crystal, space group, system, method, remark, result, lab value
trigonal CdHgZnS3 (cadmium mercury zinc sulfide), "P3m1, no. 156", "v_Cd^0 defect (site 2 of 2), 36 atoms/cell", DFT (PBE), -, average displacement of first-nearest-neighbor atoms away from the defect site -0.105 Å; largest atomic shift in the host crystal 0.153 Å, -
brunogeierite (Fe2GeO4), -, -, DFT (PBEsol), -, cell length a 8.342 Å; ρ_calc 5.682 g cm⁻³; avg. NN distance r_NN 1.875 Å; mean bond length at the Ge site for 4-fold coordination 1.786 Å, "a = 8.411 Å (spinel), density 5.55 g/cm³ (spinel)"
tetragonal PbSnO2 (lead tin oxide), "P4mm, no. 99", "sheet, 3L", DFT (PBEsol), doubtful, valence band maximum below the vacuum level 5.45 eV, -
monoclinic NiPtAs4 (nickel platinum arsenide), "P2_1/c, no. 14", "P_As defect (next to 1 As, 2 Ni and 1 Pt), 1 in every 16 substituted", DFT (PBE), -, density of states N(E) averaged over approximately E_F ± 0.4 eV 0.192 states/eV per atom, -
α-quartz GeO2 (0001) surface, "P3_221, no. 154", slab thickness = 9.5 Å, DFT (PBEsol), -, surface energy per unit area 0.63 J/m², -
CoF2, P42/mnm, "(100) surface, 11.5 Å film", DFT (PBEsol), -, electron affinity 5.76 eV, -
cubic InN, -, -, PBEsol0, -, computed energy band gap 0.85 eV, "band gap 0.61 eV (zincblende, direct)"
hexagonal TlBi2 intermetallic, "P6/mmm, no. 191", "Ag_Tl defect, 1 in every 12 substituted", DFT (PBE), -, cell length a 5.716 Å; c-axis length 3.401 Å; mean dopant–neighbour distance over the 14 closest atoms 3.617 Å; per-atom volume change ΔV/V_0 -1.240 %, -
InGa4P3As2, Cm, "(010) surface, 4.0 Å film", HSE06@PBE, -, electron affinity 3.39 eV, -
r-BN, "R3m, no. 160", "sheet, number of layers: 1", HSE06 hybrid DFT, -, computed energy band gap 5.62 eV, "BN (R3m): optical gap 6.15 eV (film, 1 layer, 4 K, deep-UV reflectance contrast)"
Ti4CN3, Pmmm, "neutral N-on-C antisite, 32-atom cell", DFT-LDA, -, density of states N(E) averaged over approximately E_F ± 0.4 eV 0.378 states/eV per atom, -
RhSb3, Im-3, "(110) surface, 16.3 Å film", optB88-vdW, doubtful: it includes the strain energy of another functional's geometry, surface energy per unit area 1.03 J/m², -
orthorhombic GeNiSiTi, "Pmn2_1, no. 31", -, MACE-MPA-0 (machine-learned potential), -, bulk modulus K 151 GPa, -
beta-N4Si3 (0001) surface, "P6_3/m, no. 176", slab thickness = 4.4 Å, DFT (PBE), -, computed lowest direct band-gap energy E_dir 1.334 eV, "bulk N4Si3 (c (cubic), Fd-3m): band gap 4.8 eV"
rhombohedral Sn4As3 (tin arsenide), "R-3m, no. 166", "Si_As defect (site 1 of 2), 1 in every 12 substituted", PET-MAD-S 1.6 (machine-learned potential), -, substitution energy E_sub 0.91 eV, -
monoclinic GaTe, C2/m, "sheet, 1 layer", PBE+rVV10L, -, electron affinity 3.58 eV, -
WSiC2, P63mc, "neutral W-on-Si antisite, 32-atom cell", RPBE, -, density of states N(E) averaged over approximately E_F ± 0.4 eV 0.401 states/eV per atom, -
alpha-CdO4S (100) surface, "Pmn2_1, no. 31", slab thickness = 9.9 Å, PBE+D3, -, computed energy band gap 2.55 eV, -
rhombohedral CdHgSTe (11-20) surface, "R3m, no. 160", slab thickness = 6.6 Å, HSE06 hybrid DFT, -, valence band maximum below the vacuum level 5.87 eV, -
NiBiP, Pca21, -, DFT (PBE), -, density of states N(E) averaged over approximately E_F ± 0.4 eV 0.456 states/eV per atom, -
rhombohedral Sb2Te3, -, "As_Te defect (6-fold site), 1 in every 21 substituted", PBE+D3(BJ), -, cell length a 4.245 Å; c-axis length 30.00 Å; mean dopant–neighbour distance over the 6 closest atoms 2.958 Å; per-atom volume change ΔV/V_0 -1.835 %, -
trigonal In3PSb2, "P3m1, no. 156", "Te_Sb defect (site 1 of 2), 1 in every 8 substituted", PBE+SOC, -, substitution energy E_sub -0.15 eV, -
orthorhombic AlAsINa (110) surface, "Fmmm, no. 69", slab thickness = 14.7 Å, DFT (PBE), -, computed energy band gap 0.59 eV, -
rhombohedral Bi5Sb3 (bismuth antimonide), "R3m, no. 160", -, HSE06 hybrid DFT, "doubtful: the step to a band edge, which was taken from another method's bands, may not hold here", computed gap between the highest occupied and lowest unoccupied levels 0.000 eV, -
tetragonal ZrHfSe4 (zirconium hafnium selenide), "I-4m2, no. 119", "(100) facet, slab thickness = 5.3 Å", HSE06 hybrid DFT, -, computed energy band gap 1.58 eV, -
α-MgNa2Pb (10-10) surface, -, slab thickness = 8.9 Å, DFT-LDA, -, surface energy per unit area 0.74 J/m², -
tetragonal Fe5CoRhPd3 intermetallic, "P4mm, no. 99", -, PET-OMat-S (machine-learned potential), -, average volume per atom 13.3 Å³ per atom, -
GeS4Sn3, -, sheet, HSE06 hybrid DFT, doubtful, valence band maximum below the vacuum level 5.22 eV, -
cubic CaZnMn4Se8 (calcium zinc manganese selenide), "F-43m, no. 216", -, DFT (PBEsol), not the ground state, ρ_calc 5.060 g cm⁻³; avg. NN distance r_NN 2.533 Å; cell length a 10.79 Å; mean bond length at the Zn site for 4-fold coordination 2.517 Å; mean bond length at the Ca site for 4-fold coordination 2.670 Å, -
FeNiCu, P3m1, "Mn substituting for Fe, 1 in 9", MACE-MPA-0 (machine-learned potential), -, substitution energy E_sub -0.03 eV, -
thortveitite (O7Sc2Si2), -, -, DFT (PBEsol), -, cell length a 6.482 Å; length of lattice vector b 8.489 Å; c-axis length 4.697 Å, "a = 6.503, b = 8.498, c = 4.682 Å (structure refinement, on the paper's own axes)"
orthorhombic AgAl3 intermetallic, "Cmmm, no. 65", "Cu_Ag defect, 1 in every 8 substituted", r2SCAN meta-GGA, -, density of states N(E) averaged over approximately E_F ± 0.4 eV 0.342 states/eV per atom, -